Computed values

crystal & space group & case & experiment & method & remark & result \\
\hline
cadmium gallium sulfide (CdGa$_2$S$_4$) & No. 227 & -1.2% uniaxial strain along [001] & unstrained CdGa2S4 (I-4): hole mass 0.59 m_e (single crystal, 10 K, analysis of measured exciton spectra) & mBJ & doubtful & hole mass (harmonic mean over directions) 0.824 m_e \\
w-aluminium nitride & - & +1.6% uniaxial strain along [0001], other dimensions held & - & PBEsol+D3 & - & hole mass (harmonic mean over directions) 0.669 m_e; energy relative to the unstrained cell 3.055 meV/atom; uniaxial stress, positive in tension 5.840 GPa \\